DFT results

formula, symmetry, system, functional, result, expt.
Na3Bi, -, "film, in (110) orientation,, film thickness ~13 Å", GGA-PBEsol, length of lattice vector a 5.375 angstrom; lattice parameter b 7.602 angstrom; average distance from each atom to its closest neighbor 3.202 angstrom; thickness between the outermost atoms 11.31 angstrom, -
Mg2PCl, P-6m2, "(11-20) surface, 6.7 Å film", GGA-PBEsol, calculated energy band gap 1.6 eV, -
(0 1 0)-oriented CoNiGe2 surface, "Pmc21, No. 26", 17.9-Å-thick slab, GGA-PBE, density of states within about 0.2 eV of the Fermi energy 0.392 states/eV per atom, -
Sn4S5Se3, "R3m, No. 160", -, HSE, calculated energy band gap 1.3 eV, "SnS1.25Se0.75 (alloy, P-3m1): optical gap 1.71 eV (300 K, piezoreflectance)"